Simulation summary

1. RbAuCl4 (space group C2/c), on the r2SCAN+rVV10 structure: PBEsol with ACBN0's U's calculated band gap 2.50 eV; vs measured: optical gap = 2.37 eV (layered ABX4 type, monoclinic, powder absorption spectroscopy)
2. Ir3Ge7-type molybdenum antimonide: rVV10 volume 23.4 Å³/atom
3. zinc-blende GaAs (space group F-43m): r²SCAN0 elastic constant C33 128 GPa, elastic constant C44 66.1 GPa, elastic constant C66 66.1 GPa; vs measured: C44 = 59.4 GPa (zincblende, single crystal, pure)
4. FeOCl (iron oxychloride) (space group Pmmn, orthorhombic): revPBE (remark: it relaxed far from the starting structure) lattice constant a 3.404 Å, lattice constant b 3.739 Å, lattice constant c 10.289 Å; vs measured: a = 3.302, b = 3.78, c = 7.917 Å (diffraction, on the paper's own axes)